First-principles data

Q: What does B3LYP give for rutile magnesium difluoride?
A: The formation enthalpy is -3.89 eV atom⁻¹.
As measured, MgF2 (P42/mnm) has a formation enthalpy of -1124 kJ/mol, or -3.883 eV/atom (quoted CODATA key value).

Q: What does r2SCAN+rVV10 give for ZnSc2S4 thiospinel?
A: The formation enthalpy is -1.86 eV atom⁻¹.

Q: What does DFT-HSE06 give for PrScO3 (space group Pnma)?
A: The formation enthalpy is -3.61 eV atom⁻¹.

Task: estimate the PBE+D3 result for hexagonal Ni2Mo3O8 (space group P63mc) (remark: D3 may have made this false).
Answer: formation enthalpy -1.53 eV atom⁻¹

Task: estimate the B3LYP result for orthorhombic KY(TeO3)2 (space group Pnma).
Answer: formation enthalpy -2.01 eV atom⁻¹

Task: estimate the PBE+D3 result for Zn2MoO4(SeO3) (space group P21) (remark: D3 may have made this false).
Answer: formation enthalpy -1.49 eV atom⁻¹

Q: What does DFT-PBE give for tetragonal GdRh2Si2 (space group I4/mmm)?
A: The formation enthalpy is -1.11 eV atom⁻¹.

Task: estimate the optB86b-vdW result for tetragonal Cs2Ag2TiS4 (space group P42/mcm).
Answer: formation enthalpy -1.09 eV atom⁻¹